DFT results

Task: estimate the rev-vdW-DF2 result for 2H-MoTe2 (P63/mmc) (at 2 GPa).
Answer: average volume per atom 24.5 Å³ per atom
Experiment gives MoTe2 (P63/mmc) at ambient pressure a volume of 24.96 Å³/atom (diffraction).